Computed values

LaLuGa2O6 (space group No. 123) by DFT-PBE → ρ 7.925 g/cm^3, average nearest-neighbour interatomic distance 2.086 Å, lattice parameter along the a axis 5.468 Å, unit cell dimension c 3.850 Å, Ga-site bond length averaged over the 6 nearest neighbours 1.931 Å
SnPbSeTe (space group R3m) by rev-vdW-DF2 → ρ 7.178 g/cm^3, average nearest-neighbour interatomic distance 3.086 Å, lattice parameter along the a axis 4.434 Å, unit cell dimension c 21.71 Å, Pb-site bond length averaged over the 6 nearest neighbours 3.168 Å
TiTaAg2 (space group No. 10) by DFT-PBE → ρ 10.52 g/cm^3, average nearest-neighbour interatomic distance 2.847 Å, lattice parameter along the a axis 4.931 Å, unit cell dimension b 2.848 Å, unit cell dimension c 5.258 Å, conventional unit cell angle β 108.1 °
NaBiTe2 (space group No. 166) by DFT (r2SCAN) → ρ 6.136 g/cm^3, average nearest-neighbour interatomic distance 3.182 Å, lattice parameter along the a axis 4.482 Å, unit cell dimension c 22.74 Å, shortest Bi nearest-neighbor distance 3.156 Å
AlAg3 (space group No. 221) by DFT-PBEsol → ρ 8.967 g/cm^3, average nearest-neighbour interatomic distance 2.842 Å, lattice parameter along the a axis 4.019 Å, Ag-site bond length averaged over the 12 nearest neighbours 2.842 Å [measured: AlAg3 (Mn type (cP20), P4332): density = 8.7 g/cm³]
La2TiCoS6 (space group No. 225) by DFT-PBEsol → ρ 5.080 g/cm^3, average nearest-neighbour interatomic distance 2.426 Å, lattice parameter along the a axis 9.103 Å, Co-site bond length averaged over the 6 nearest neighbours 2.211 Å
Cs3ZnCl5 (space group No. 140) by DFT-PBEsol → ρ 3.561 g/cm^3, average nearest-neighbour interatomic distance 2.783 Å, lattice parameter along the a axis 9.131 Å, unit cell dimension c 14.35 Å, Cs-site bond distance averaged over the first neighbor shell 3.583 Å [measured: a = 9.242, c = 14.493 Å (292 K, diffraction)]
double perovskite Ba2ScNbO6 by DFT-PBE → ρ 5.889 g/cm^3, average nearest-neighbour interatomic distance 2.212 Å, lattice parameter along the a axis 8.308 Å, Ba-site bond length averaged over the 12 nearest neighbours 2.938 Å [measured: a = 8.234 Å (X-ray powder diffraction)]
Sr2TiSnO6 (space group No. 225) by DFT-PBEsol → ρ 5.764 g/cm^3, average nearest-neighbour interatomic distance 2.126 Å, lattice parameter along the a axis 7.961 Å, Ti-site bond length averaged over the 6 nearest neighbours 1.942 Å
CoPt2Al (space group No. 160) by DFT-PBEsol → ρ 14.53 g/cm^3, average nearest-neighbour interatomic distance 2.516 Å, lattice parameter along the a axis 2.741 Å, unit cell dimension c 25.10 Å, Al-site bond length averaged over the 12 nearest neighbours 2.627 Å
HfTi2MoSi4 (space group No. 25) by DFT (r2SCAN) → ρ 6.442 g/cm^3, average nearest-neighbour interatomic distance 2.560 Å, lattice parameter along the a axis 3.550 Å, unit cell dimension b 7.449 Å, unit cell dimension c 4.703 Å, Mo-site bond length averaged over the 10 nearest neighbours 2.736 Å
NaFe4Sb12 skutterudite, under biaxial strain of +1.5% in the (001) plane by DFT-PBE → ρ 7.103 g/cm^3, average nearest-neighbour interatomic distance 2.623 Å, minimum first-shell coordination distance d_min of Sb 2.557 Å, distance from Sb to its farthest first-shell neighbor 2.594 Å, strain along the (001) plane normal -0.617 %